Q: What does PBEsol give for LiBF4 in Cmcm, No. 63?
A: The total (electronic + ionic) dielectric constant is 5.2.

Q: What does PBEsol give for ordered Ge0.5Si0.5O2 in Cmmm, No. 65 (+1.2% uniaxial strain parallel to [100])?
A: The total (electronic + ionic) dielectric constant is 12.9.

Task: estimate the PBEsol result for CdZnSe2 in P3m1 (remark: doubtful).
Answer: total (electronic + ionic) dielectric constant 11.1

Q: What does PBEsol give for t-HfO2 (remark: doubtful)?
A: The total (electronic + ionic) dielectric constant is 61.5.
In the lab, HfO2 (phase not stated) shows a static permittivity of 25 (298 K).

Q: What does PBEsol give for GeTi3O8 in C222, No. 21?
A: The total (electronic + ionic) dielectric constant is 28.4.

Task: estimate the PBEsol result for antifluorite Li2S (-1% equibiaxial strain in (001)).
Answer: total (electronic + ionic) dielectric constant 7.3

Task: estimate the PBE result for wurtzite ZnS in P6_3mc, No. 186 (+2% equibiaxial strain in (0001)).
Answer: total (electronic + ionic) dielectric constant 9.7
In the lab, unstrained ZnS (phase not stated) shows a static permittivity of 8.3 (300 K).

Task: estimate the PBEsol result for cubic AlP (-1% equibiaxial strain in (110)).
Answer: total (electronic + ionic) dielectric constant 10.5
As measured, unstrained AlP (zincblende, F-43m) has a static permittivity of 9.8 (298 K).

Task: estimate the PBEsol result for TiGeO4 in P-421m.
Answer: total (electronic + ionic) dielectric constant 142.5

Q: What does PBE give for BaCd2P2 in P-3m1, No. 164 (remark: doubtful)?
A: The total (electronic + ionic) dielectric constant is 23.7.

Q: What does PBEsol give for tetragonal BaC2 in I4/mmm, No. 139?
A: The total (electronic + ionic) dielectric constant is 11.8.

Q: What does PBEsol give for InAlO3 in R3c, No. 161?
A: The total (electronic + ionic) dielectric constant is 13.4.

Q: What does PBE give for wurtzite AlN in P6_3mc, No. 186 (+1.5% equibiaxial strain in (0001))?
A: The total (electronic + ionic) dielectric constant is 9.0.
In the lab, unstrained AlN (hexagonal, P63mc) shows a static permittivity of 8.5.

Q: What does PBEsol give for B3PAsSb in P3m1, No. 156?
A: The total (electronic + ionic) dielectric constant is 10.7.

Q: What does PBEsol give for wurtzite ZnTe (remark: doubtful)?
A: The total (electronic + ionic) dielectric constant is 11.0.
When ZnTe (cubic, F-43m) is measured, the static permittivity is 10.4 (300 K).

Task: estimate the PBEsol result for wurtzite GaN in P63mc (+2% biaxial strain in the (0001) plane).
Answer: total (electronic + ionic) dielectric constant 11.0
In experiments on unstrained GaN (wurtzite, P63mc), the static permittivity is 8.9.

Q: What does PBE+D3(BJ) give for SnSSe in P-3m1 (-0.8% biaxial strain in the (0001) plane) (remark: doubtful)?
A: The total (electronic + ionic) dielectric constant is 17.8.

Task: estimate the PBE result for ordered Sc0.25In0.25Al0.5N in P3m1, No. 156.
Answer: total (electronic + ionic) dielectric constant 11.3

Task: estimate the PBEsol result for Cs2NaAlCl6 in Fm-3m, No. 225.
Answer: total (electronic + ionic) dielectric constant 7.4

Task: estimate the PBE result for SrTiO3 in R3m, No. 160 (+2.25% (11-20) biaxial strain, out-of-plane dimension fixed) (remark: doubtful: the cells may differ in a second way, such as a distortion that only some of them made, so their differences needn't come from the stated change).
Answer: total (electronic + ionic) dielectric constant 69.4
When unstrained SrTiO3 (perovskite, Pm-3m) is measured, the static permittivity is 300 (298 K).

Task: estimate the PBE result for tetragonal GeO2 (-2% equibiaxial strain in (001)).
Answer: total (electronic + ionic) dielectric constant 13.9
Experiment gives unstrained GeO2 (P42/mnm) a static permittivity of 14.5 (single crystal, in the basal plane, infrared reflectance).

Q: What does PBEsol give for half-Heusler TiCoSb in F-43m?
A: The total (electronic + ionic) dielectric constant is 30.5.

Q: What does RPBE give for PbF2 in Fm-3m?
A: The total (electronic + ionic) dielectric constant is 49.6.
In the lab, it shows a static permittivity of 29.3 (cubic).

Q: What does r2SCAN give for Li5NCl2 in R-3m (+0.75% uniaxial strain along [1-100])?
A: The total (electronic + ionic) dielectric constant is 9.9.